DFT results

HSE06 predicts that (Mg, W)-codoped w-AlN with Mg on 25% and W on 8.33% of cation sites (fully relaxed, single Al32Mg12W4N48 SQS) (remark: not checked against measurements) has a lattice constant a of 3.208 Å and a lattice constant c of 5.042 Å. r2SCAN+rVV10 predicts that a bilayer of GaSe-type In2SSe (Se-In-In-S from the bottom) on InSe with its upper layer shifted 5/12 of the cell's long diagonal from AbbA AccA stacking (sites lettered from the bottom, anions in capitals, strained to a common lattice, AbbA BaaB is at 1/3) (remark: not checked against measurements) has an energy relative to AbbA BaaB stacking of 9.56 meV per unit cell, an interlayer spacing between the facing atomic planes of 3.231 Å and an electrostatic potential step (vacuum above minus below) of -175.0 mV. RPBE//rev-vdW-DF2 predicts that CN on the Co/Si-terminated (110) surface of CoSi2 (remark: the same calculation in rev-vdW-DF2 missed its lab check) has a formation energy (against CH4(g), NH3(g) and H2(g)) of 2.98 eV. HSE06 gives the O_{C}–H_{i} complex in 4H-CSi (4H polytype, charge 0, spin 1/2, on the quasi-cubic site of C, about C1 symmetry, nucleus: Si with 1 H at 1.55 Å and 3 C at 1.86 to 1.90 Å, 3.29 Å from the atom with the most spin) (remark: this charge is never the stable one; the isotropic part lacks core polarization) an isotropic ²⁹Si hyperfine coupling a of -242 MHz and an axial ²⁹Si hyperfine coupling b (A∥ = a + 2b) of -23.1 MHz. r2SCAN+rVV10//rev-vdW-DF2 predicts that MoO2Br on Mo(111) (remark: the same calculation in rev-vdW-DF2 missed its lab check on binding energies) has a harmonic free energy of adsorption at 10 Pa (200 °C) of -6.01 eV, a harmonic free energy of adsorption at 10 Pa (300 °C) of -5.70 eV and a harmonic free energy of adsorption at 10 Pa (400 °C) of -5.39 eV. B2GP-PLYP-D3(BJ)//ωB97X-D3(BJ) gives gaseous SiH2F (name: fluorosilyl radical) an adiabatic ionization energy of 8.02 eV and an adiabatic electron affinity of 1.34 eV. r2SCAN+rVV10 gives pseudomorphic Co on Cu(100) (1 monolayer) a work function of 4.71 eV, a shortest distance from the first layer to substrate Cu of 2.49 Å, a Bader charge per atom of the first layer of 0.06 e, a magnitude of the top layer's Hirshfeld spin moment per atom of 1.92 μB and a top layer's d-band centre relative to the Fermi level of -1.48 eV. rev-vdW-DF2 predicts that Hf_Si in the topmost plane of tetragonal MoSi2(112) (Si termination) has a height of Hf above the clean surface's top atoms of 0.25 Å, a displacement of Hf from the lattice site of 0.32 Å, a distance from Hf to the nearest Mo of 2.64 Å, a distance from Hf to the nearest Si of 2.71 Å, a Bader charge of Hf of 1.15 e and a largest displacement of a host atom of 0.18 Å. optB88-vdW//r2SCAN+rVV10 predicts that bis(ethylcyclopentadienyl)ruthenium adsorbed on a full inhibitor layer of methanethiol (bound by MeSH → CH3S* + ½ H2; 6.3 per nm²), less one molecule per cell, on clean (0001) surface of ruthenium (in-plane cell area 1.57 nm²) (remark: not checked against measurements) has a molecular adsorption energy (negative if bound) of -0.93 eV. transition-state theory on optB88-vdW//r2SCAN+rVV10 gives the reaction N-H* + hexyne → N-(hexyne·H)* (hexyne = 3-hexyne) on amorphous Si3N4 with 4.3 NH2 and 4.3 NH per nm² (1.16 nm² cell, gas at 10 Pa) (remark: r2SCAN+rVV10 missed its lab check on sticking probabilities; its edge-sharing tetrahedra may be unusually reactive; one patch of a glass that a learned potential made; the slab has a lower form) a log10 of the net rate per site in s⁻¹, ignoring competing reactions (150 °C) of -14.1, a log10 of the net rate per site in s⁻¹, ignoring competing reactions (250 °C) of -11.7, a log10 of the net rate per site in s⁻¹, ignoring competing reactions (350 °C) of -10.1 and a log10 of the net rate per site in s⁻¹, ignoring competing reactions (450 °C) of -8.9. r2SCAN+rVV10 predicts that the etch step (*O)2Si(CH3)2 + HF(g) → (*O)SiF(CH3)2 + *OH (HF breaking the Si-O back bond) on a-SiO2 with Si-CH3 species at an areal density of 4.1 nm⁻² (at the Si atom initially bonded to two O (1.64, 1.65 Å) and two C (1.84, 1.85 Å), 1.65 Å bond cleaved, 1.45 nm² surface cell) (remark: may include the release of crowding strain; one patch of a glass that a learned potential made; one site of one small amorphous model) has a length of the new Si-F bond in the product of 1.63 Å and a length of the new O-H bond in the product of 0.97 Å. DD-r2SCAN predicts that In-vacancy-assisted migration of In-site Ge in zinc-blende InP (path: the lowest for long-range travel, charge -2) has a migration barrier of 2.72 eV. scalar-relativistic PBE0 gives a two-atom system of uncharged Cs and Os in free space (ΔE = E_pair − ΣE_atom, lowest electronic state identified) (remark: not checked against measurements; lacks spin-orbit coupling, which matters here) an interaction energy (1.2 Å apart) of 135.9 eV, an interaction energy (1.3 Å apart) of 87.86 eV, an interaction energy (1.4 Å apart) of 56.61 eV, an interaction energy (1.5 Å apart) of 36.41 eV, an interaction energy (1.6 Å apart) of 22.91 eV and an interaction energy (1.8 Å apart) of 8.275 eV. one-shot HSE06 on r2SCAN+rVV10 orbitals and geometries predicts that a T-phase (P42/nmc) Hf0.5Zr0.5O2 (001) film with 6 layers of metal ions and vacuum on both sides (indexed using lattice parameters 3.6, 3.6 and 5.2 Å, alternating planes of hafnium and zirconium, uptake of 3 H2O per 26 Å² cell on each face) (remark: not checked against measurements; the film left that phase as it relaxed, and what it became depends on the search; some molecules are loosely bound and turn easily; sensitive to the arrangement of H; the k-mesh can miss a band edge) has an ionisation energy (mean of both faces) of 7.28 eV, an electron affinity (mean of both faces) of 1.51 eV and a calculated band gap (counting any surface states) of 5.77 eV. r2SCAN+rVV10 gives a 3-atom Ru cluster on the bare NiAl(110) surface (energetically best arrangement flat on the substrate) (remark: its magnetic state differs between methods) a shortest Ru-Ru distance within the cluster of 2.44 Å, a shortest distance to a surface Al atom of 2.42 Å, a net Bader charge on the cluster of -1.85 e, a net Hirshfeld spin moment on the cluster of 5.3 μB and an adhesion energy against the free cluster frozen in this shape (positive if bound) of 8.60 eV. harmonic transition-state theory on rev-vdW-DF2 gives the reaction NH3* → NH2* + H* on Ir(111) precovered with 13.6 F per nm² (1.03 nm² cell) (remark: this method missed its lab check on clean surfaces' barriers) a log10 of the forward rate constant in s⁻¹ (200 °C) of -8.1, a log10 of the forward rate constant in s⁻¹ (300 °C) of -4.3, a log10 of the forward rate constant in s⁻¹ (400 °C) of -1.6 and a log10 of the backward rate constant in s⁻¹ (300 °C, per site at unit coverages) of 6.6. r2SCAN+rVV10 predicts that wurtzite ZnO with 25% Cd on the cation sublattice (film orientation (0001), -2% biaxial strain, Zn36Cd12O48 simulation cell, one quasi-random structure) has a density of 6.219 g/cm³, an effective polar phonon frequency (perpendicular to c) of 392 cm-1 and an effective polar phonon frequency (along c) of 389 cm-1. transition-state theory on rev-vdW-DF2//r2SCAN+rVV10 gives the reaction SiH2Cl2(g) → SiHCl2* + H* (dissociative adsorption) at the two atoms of the upper terrace's last dimer (bare Si and bare Si) on clean, stepped (001) surface of silicon (2×1, SB steps, rebonded edge) (in-plane supercell area 4.73 nm²) (remark: r2SCAN+rVV10 missed its lab check on barriers; the steps were kept buckled, though a level form with spins is lower in some methods) a log10 of the rate of crossing the barrier in s⁻¹ (from the gas at 1 Torr, per free site, 400 °C) of 1.4, a log10 of the rate of crossing the barrier in s⁻¹ (from the gas at 1 Torr, per free site, 600 °C) of 1.4, a log10 of the rate of crossing the barrier in s⁻¹ (from the gas at 1 Torr, per free site, 800 °C) of 1.5, a log10 of the rate of crossing the barrier in s⁻¹ (from the gas at 1 Torr, per free site, 1000 °C) of 1.6, a log10 of the rate constant of crossing the barrier in s⁻¹ (from the adsorbed state, 400 °C) of 8.8 and a log10 of the rate constant of crossing the barrier in s⁻¹ (from the adsorbed state, 600 °C) of 9.5. r²SCAN gives Be12Mo (I4/mmm) (r2SCAN-relaxed structure) a ballistic conductance per area (across the (001) plane) of 0.428 ×10¹⁵ S/m², a ballistic conductance per area (across the (100) plane) of 0.302 ×10¹⁵ S/m², a ballistic conductance per area (across the (110) plane) of 0.315 ×10¹⁵ S/m², a ballistic conductance per area (across the (101) plane) of 0.401 ×10¹⁵ S/m² and a ballistic conductance per area (across the (111) plane) of 0.385 ×10¹⁵ S/m². r2SCAN on HSE06 geometries predicts that a v_{Ge} center in alpha-quartz GeO2 (P3_121) (charge -3, spin 1/2, about C1 symmetry, nucleus: O with 2 Ge at 1.73 to 1.89 Å, part of the defect, 3.89 Å from the atom with the most spin) (remark: this charge is never the stable one) has a quadrupole coupling eQVzz/h of ¹⁷O of -6.04 MHz and a net spin on the atom (in its Voronoi cell) of 0.000 electrons. r²SCAN predicts that YRh5 (P6/mmm) (remark: the lattice has imaginary phonons at 295 K in one or more functionals) has a lattice constant a of 5.1831 Å and a lattice constant c of 4.2907 Å. When it is measured, a = 5.141, c = 4.294 Å (diffraction). optB88-vdW//r2SCAN+rVV10 gives the reaction HfI4 → HfI3* + I* at a full inhibitor layer of pyridine (bound by pyridine → C5H4N* + ½ H2; 4.7 per nm²) on clean (110) surface of tungsten (in-plane cell area 1.48 nm²) (remark: not checked against measurements; from a constrained structure, not a true saddle; the inhibitors move aside, over an unknown barrier) a transition-state energy (relative to the separated reactants) of 0.12 eV, an activation barrier (from the adsorbed state) of 0.74 eV and a shift of the transition-state energy by the inhibitor (inhibited less uninhibited surface, each at its best site) of 4.59 eV. DD-RSH-CAM gives Gd on Ge's site in diamond-cubic Ge (Fd-3m) a distance from the Gd atom to its nearest neighbour, Ge (charge +1) of 2.74 Å, a displacement of the Gd atom from the lattice site (charge +1) of 1.22 Å, a distance from the Gd atom to its nearest neighbour, Ge (charge 0) of 2.76 Å, a displacement of the Gd atom from the lattice site (charge 0) of 1.17 Å, a distance from the Gd atom to its nearest neighbour, Ge (charge -1) of 2.79 Å and a displacement of the Gd atom from the lattice site (charge -1) of 1.18 Å. transition-state theory on optB88-vdW//r2SCAN+rVV10 predicts that trimethylindium adsorbed on a-HfO2 with a surface OH coverage of 6.7 per nm² (in-plane cell area 1.19 nm²) (remark: not checked against measurements; one patch of a glass that a learned potential made) has a Arrhenius activation energy of molecular desorption (250 °C) of 1.06 eV, a log10 of the rate constant of molecular desorption in s⁻¹ (150 °C) of 5.7, a log10 of the rate constant of molecular desorption in s⁻¹ (250 °C) of 8.1, a log10 of the rate constant of molecular desorption in s⁻¹ (350 °C) of 9.7 and a log10 of the rate constant of molecular desorption in s⁻¹ (450 °C) of 10.9. r2SCAN+rVV10 gives the short-circuited Ti(0001)/Pca2_1-Hf0.5Zr0.5O2(111)/Ti(0001) heterostructure (6 cation planes thick, ordered alloy, hcp Ti strained to fit the film, abrupt single-domain model, polarization counted from cubic fluorite, planes counted from the interface that the polarization points away from) (remark: not checked against measurements; the electrode is strained by up to 7.9%; an electrode reconstructed) a density of states at the Fermi level in cation plane 1 of 0.12 per eV per cation, a density of states at the Fermi level in cation plane 2 of 0.0071 per eV per cation, a density of states at the Fermi level in cation plane 3 of 0.00039 per eV per cation, a density of states at the Fermi level in cation plane 4 of 0.00043 per eV per cation, a density of states at the Fermi level in cation plane 5 of 0.0091 per eV per cation and a density of states at the Fermi level in cation plane 6 of 0.16 per eV per cation. r2SCAN-D4//PBE0-D3(BJ) gives the gas-phase reaction AlI3 + HF → AlFI2 + HI a reaction enthalpy at 298 K of -34.9 kJ/mol. LC-ωPBE-D3(BJ)/SMD//B3LYP-D4 predicts that aqueous acid attack by H3O⁺ on cluster-modeled InN (In(OH)2(H2O)-NHIn(OH)2(H2O)) with hydrolytic In-N bond rupture (1 M etchant, +3 explicit H2O, hydrolytic cleavage) (remark: this method missed its lab check; the change with temperature is unreliable; the metal has fewer neighbors than in many solids, so may react far more easily than its film; the metal may hold too few waters; ωB97M-V's barriers on metals are below measured ones; forms with a further bridge, which can be much lower, were left out) has a log10 of the Eyring rate per bond in s⁻¹ (80 °C, 1 mol/L of etchant) of 1.1 and a log10 of the Eyring rate per bond in s⁻¹ (160 °C, 1 mol/L of etchant) of 3.2. PBE0-D3(BJ) predicts that the gas-phase reaction GeH3(NEtMe) → GeH2 + HNEtMe (remark: not checked against measurements) has a reaction enthalpy at 298 K of 149.5 kJ/mol and a reaction entropy at 298 K and 1 bar of 158 J/(mol K). r²SCAN predicts that a Rh_{i} center in wurtzite GaN (total magnetic moment 1 μB for q = +2 and 2 μB for q = +1) (remark: this method missed its lab check) has a transition level above valence band (+2/+1) of 0.97 eV and a transition level below conduction band (+2/+1) of 1.39 eV. r²SCAN gives a Ge_{Si} center in NiSi (Pnma) (Δμ_i ≤ 0 and vacancy E_f ≥ 0 as the only bounds on the rich limits, no limits from other compounds) (remark: not checked against measurements) a solution energy (Ni-rich, Ge from bulk Ge) of -0.43 eV and a solution energy (Si-rich, Ge from bulk Ge) of 0.52 eV. r2SCAN-D4//ωB97X-D3(BJ) predicts that dissociative electron attachment to gas-phase BF(NH2) forming NH2⁻ and BF (remark: not checked against measurements) has a thermochemical threshold energy at 0 K of 3.11 eV. r2SCAN+rVV10 gives P21/c ZrO2 with 6.25% of the cations replaced by La and 3.12% by W (fully relaxed, single Zr29La2WO64 SQS) a monoclinic angle of 98.7 degrees and a volume per cation site of 35.61 Å³.